{"compound": "CuFe2V3O12", "space_group": "P-1", "method": "r²SCAN+U", "V/N [A^3/atom]": 13}
{"compound": "La4Sb2Te", "space_group": "I-42d", "method": "r²SCAN+rVV10", "V/N [A^3/atom]": 32}
{"compound": "Sr23CuNb4O32", "space_group": "Cm", "method": "r²SCAN", "V/N [A^3/atom]": 17}
{"compound": "Nb5Al", "space_group": "Cmmm", "method": "r²SCAN+rVV10", "V/N [A^3/atom]": 18}
{"compound": "Bi2Ge3O9", "space_group": "P63/m", "method": "HSEsol", "V/N [A^3/atom]": 15, "measured": "volume = 14.86 Å³/atom (diffraction)"}
{"compound": "Ta4NiGa", "space_group": "I422", "method": "r²SCAN", "V/N [A^3/atom]": 16}
{"compound": "K3Cu3P2", "space_group": "R-3m", "method": "r²SCAN+rVV10", "V/N [A^3/atom]": 23, "measured": "volume = 23.53 Å³/atom (diffraction)"}
{"compound": "Pb8Zr7TiO24", "space_group": "Pm-3m", "method": "r²SCANh", "V/N [A^3/atom]": 14}
{"compound": "Hg3Cd8TcTe12", "space_group": "P1", "method": "r²SCAN+rVV10", "V/N [A^3/atom]": 35}
{"compound": "Rb2LiMoCl6", "space_group": "Fm-3m", "method": "r²SCAN+U+rVV10", "V/N [A^3/atom]": 25}
{"compound": "Sc2Se3", "space_group": "Fddd", "system": "no spin", "method": "r²SCAN+rVV10", "V/N [A^3/atom]": 24}
{"compound": "Tl2SnCl6", "space_group": "Fm-3m", "method": "r²SCAN+rVV10", "V/N [A^3/atom]": 27, "measured": "volume = 27.53 Å³/atom (diffraction)"}
{"compound": "Ag", "space_group": "Pm-3m", "system": "spin-restricted", "method": "r²SCAN", "V/N [A^3/atom]": 18, "measured": "Ag (Fm-3m): volume = 16.87 Å³/atom (diffraction)"}
{"compound": "CsSrH3", "space_group": "Pm-3m", "method": "r²SCAN+rVV10", "V/N [A^3/atom]": 23}
{"compound": "Cs2In7Sb", "space_group": "P4mm", "method": "r²SCAN+rVV10", "V/N [A^3/atom]": 32}
{"compound": "LiMn3O6", "space_group": "I41/amd", "method": "r²SCAN", "V/N [A^3/atom]": 10}